Calculated properties

| formula | symmetry | system | functional | remark | E_f [eV/atom] | expt. |
|---|---|---|---|---|---|---|
| ThSb | Pm-3m | - | DFT (PBEsol) | - | -0.86 | - |
| ScTaO4 | P-4m2 | - | SCAN | doubtful: it includes the strain energy of another functional's geometry | -3.37 | - |
| Ge2Sb4Si | P21/m, monoclinic | - | DFT (PBEsol) | - | 0.31 | - |
| CsMgBi intermetallic | P4/nmm, tetragonal | - | r2SCAN meta-GGA | - | -0.63 | - |
| AuAgIn2Sn6 intermetallic | C2, monoclinic | - | PBE+rVV10L | doubtful: it includes the strain energy of another functional's geometry | -0.06 | - |
| tungsten rhenium sulfide WReS4 | P-6m2, hexagonal | - | DFT-LDA | doubtful: it includes the strain energy of another functional's geometry | -0.73 | - |
| tin rhenium sulfide SnReS4 | P-6m2, hexagonal | - | PBE+D3(BJ) | - | -0.26 | - |
| CaCdO2 | P4/mmm | - | DFT-LDA | - | -2.47 | - |
| GaSc3SeTe5 | - | two-dimensional structure | DFT (PBEsol) | - | -0.88 | - |
| As2GaIn2Sb | Imm2, orthorhombic | - | DFT (PBEsol) | - | -0.15 | - |
| InAlO3 | P63/mmc | - | r2SCAN meta-GGA | doubtful: it includes the strain energy of another functional's geometry | -2.59 | - |
| beta-gallium selenide | P63/mmc, hexagonal | - | r2SCAN+D3(BJ) | - | -0.69 | GaSe (P-6m2): formation enthalpy = -159 kJ/mol, or -0.824 eV/atom (298 K) |
| CaZnGeAs2 | P-6m2 | - | SevenNet-l3i5 (machine-learned potential) | doubtful: it includes the strain energy of another functional's geometry | -0.41 | - |
| titanium tungsten telluride TiWTe8 | P422, tetragonal | - | revPBE | doubtful: it includes the strain energy of another functional's geometry | -0.10 | - |
| ordered Hf0.5Ti0.5O2 | P21212, orthorhombic | - | DFT (PBEsol) | - | -3.36 | HfTiO4 (orthorhombic alpha-PbO2 type, disordered, Pbcn): formation enthalpy = -2034 kJ/mol (powder, 298 K, oxide-melt solution calorimetry with tabulated oxide enthalpies) |
| NbMo intermetallic | R-3m, rhombohedral | - | r2SCAN meta-GGA | - | 0.27 | - |
| K4Pd3AuPb4 intermetallic | C222, orthorhombic | - | SevenNet-0 (machine-learned potential) | - | -0.22 | - |
| CoBi intermetallic | P63/mmc, hexagonal | - | r2SCAN meta-GGA | - | 0.35 | - |
| aluminum lead tantalum oxide AlPb2TaO6 | Amm2, orthorhombic | - | DFT (PBE) | - | -2.18 | - |
| hafnium niobium oxide HfNb3O8 | I-42m, tetragonal | - | SevenNet-l3i5 (machine-learned potential) | - | -2.59 | - |
| MnNiAl2 intermetallic | P4/mmm, tetragonal | - | DFT (PBE) | - | -0.48 | - |
| ordered Sn0.4Ge0.2Si0.4 | Imm2, orthorhombic | - | PET-OMAD-S (machine-learned potential) | - | 0.11 | - |
| Co2Pd3Pt2Si | Pm, monoclinic | - | PET-OMat-S (machine-learned potential) | - | -0.13 | - |
| SnWS4 | P2/m | - | rev-vdW-DF2 | - | -0.54 | - |